Computed values

Calculations on a (101)-oriented surface of cesium hydrosulfide (CsHS) in I4/m (6.0 Å thick film) with rMS-RPBEl yield a calculated E<sub>g</sub> (direct) of 3.558 eV.
With HSEsol, we obtain for the (100) surface of Ca3HfZr2N6 in C2/m (14.1 Å film) a calculated E<sub>g</sub> (direct) of 1.466 eV.
Calculations on a 2D slab of InSb<sub>3</sub>S<sub>6</sub> in Cmc2<sub>1</sub> (layer count 2) with HSE06+D3 yield a calculated E<sub>g</sub> (direct) of 2.125 eV.
Calculations on a (101)-oriented surface of CuScOS in P4/nmm (16.5 Å thick film) with HISS yield a calculated E<sub>g</sub> (direct) of 3.124 eV.
Calculations on a 2D slab of InSb<sub>3</sub>S<sub>2</sub>Te<sub>4</sub> in P1 (thickness 1 layer) with rVV10 yield a calculated E<sub>g</sub> (direct) of 0.899 eV.
Calculations on HgPH<sub>3</sub> in P2<sub>1</sub>/m with r2SCAN meta-GGA yield a calculated E<sub>g</sub> (direct) of 2.457 eV.
Calculations on a (110)-oriented surface of In<sub>2</sub>AsSb in Pmc2<sub>1</sub> (11.6 Å thick film) with DFT (PBEsol) yield a calculated E<sub>g</sub> (direct) of 0.562 eV. Measurements on InAs0.50Sb0.50 (alloy, zinc blende, F-43m) find a band gap of 0.11 eV (film, 5 K, magneto-infrared transmission).
Calculations on RuTiO<sub>3</sub> in P2<sub>1</sub>/m with HSE06 hybrid DFT yield a calculated E<sub>g</sub> (direct) of 2.241 eV.